Calculated properties

Within PET-OMAD-S (machine-learned potential), Cs₄Sb₃Br₃ (space group Cm) is found to have a volume per atom of 44.7 Å³/atom.
Within PBE+D3(BJ), NaMgHCl₂ (space group P2/m) is found to have a volume per atom of 17.9 Å³/atom.
Within GFN1-xTB (tight binding), rhombohedral BN is found to have a volume per atom of 9.2 Å³/atom. Experimentally, BN (F-43m) has a volume of 5.91 Å³/atom (diffraction).
TiSiO₄ (space group F4̄3m) was studied in PBE, where its volume per atom equals 20.9 Å³/atom.
Al₂O₃ (space group R3m) (uniaxial strain ε = +2.4% along [0001]) was studied in rigid-ion Morse (force field), where its volume per atom equals 8.9 Å³/atom. Experiment gives unstrained Al2O3 (R-3c) a volume of 8.47 Å³/atom (diffraction).
Within r2SCAN, SrTiNi₂Zn (space group Amm2) (-1% (001) biaxial strain) is found to have a volume per atom of 18.2 Å³/atom.
Y₂AlSi₂ (space group Immm) (+1.5% (001) biaxial strain) was studied in r2SCAN, where its volume per atom equals 20.8 Å³/atom. When unstrained Y2AlSi2 (Immm) is measured, the volume is 20.17 Å³/atom (diffraction).
ordered Al₀.₅Ga₁.₅O₃ (space group R3) (+1.5% (0001) biaxial strain) was studied in PBE, where its volume per atom equals 10.0 Å³/atom.
HfZrNb₂Si₄ (space group Pmmm) (under 3 GPa) was studied in PBEsol, where its volume per atom equals 16.0 Å³/atom.
Within PBE+U, BiMn₃O₆ (space group P6₃mc) is found to have a volume per atom of 12.5 Å³/atom.
Within PBEsol, ScGaAl₂N₄ (space group Cm) is found to have a volume per atom of 11.6 Å³/atom.
Ti₂TaNbN₄ (space group R3m) (+0.8% (0001) biaxial strain) was studied in PBEsol, where its volume per atom equals 10.0 Å³/atom.
CaZnO₂ (space group P3m1) (-3% (112̄0) biaxial strain) was studied in LDA, where its volume per atom equals 13.7 Å³/atom.
CdZnSSe (space group Pmm2) was studied in Stillinger-Weber (force field), where its volume per atom equals 23.7 Å³/atom.
HgZnSSe (space group R3m) was studied in LDA, where its volume per atom equals 23.2 Å³/atom.
Within PBE, GaAl2Sb3 (space group I-4m2) (+1% uniaxial strain along [001]) is found to have a volume per atom of 30.5 Å³/atom.
Within PBEsol, Cs₄As₃Cl₃ (space group Cm) is found to have a volume per atom of 40.3 Å³/atom.
ordered InSb₀.₅As₀.₅ (space group P4̄m2) was studied in PBE, where its volume per atom equals 32.9 Å³/atom.
LaZrNO₂ (space group I2₁2₁2₁) was studied in SevenNet-l3i5 (machine-learned potential), where its volume per atom equals 14.5 Å³/atom.
Si7C (space group P-43m) (-1.5% biaxial strain in the (001) plane) was studied in GFN1-xTB (tight binding), where its volume per atom equals 18.6 Å³/atom.
Within PBE+U, SrPr₂Mn₃O₉ (space group C2/c) is found to have a volume per atom of 12.0 Å³/atom.
Within PET-MAD-S 1.6 (machine-learned potential), SnGe (space group F-43m) is found to have a volume per atom of 29.1 Å³/atom.
Within r2SCAN, LaRuSi (space group P4/nmm) (-4.5% biaxial strain in the (001) plane) is found to have a volume per atom of 20.9 Å³/atom. Experimentally, unstrained LaRuSi (P4/nmm) has a volume of 20.92 Å³/atom (diffraction).
Within PET-OMAD-S (machine-learned potential), CdPt₂ (space group Fd3̄m) is found to have a volume per atom of 17.2 Å³/atom.
Hf₂SnO₆ (space group P3̄m1) was studied in r2SCAN, where its volume per atom equals 10.7 Å³/atom.
Ru₃Ti (space group Immm) was studied in PBE, where its volume per atom equals 14.3 Å³/atom.
InGa₂Sb₃ (space group I4̄m2) (+2.4% (100) biaxial strain) was studied in LDA, where its volume per atom equals 30.5 Å³/atom.
Within MACE-MPA-0 (machine-learned potential), Ce₃Hg (space group I4/mmm) is found to have a volume per atom of 26.8 Å³/atom.
RuCo₂PtAl₄ (space group Cmmm) was studied in PBEsol, where its volume per atom equals 12.5 Å³/atom.
Within PBEsol, Li2PbGeS4 (space group I-4) is found to have a volume per atom of 23.7 Å³/atom.
half-Heusler LuPtBi (space group F-43m) was studied in LDA+U, where its volume per atom equals 23.2 Å³/atom.
Within revPBE, Na₂ZnGe (space group Cmcm) is found to have a volume per atom of 24.5 Å³/atom. Measurements on it find a volume of 23.45 Å³/atom (167 K, diffraction).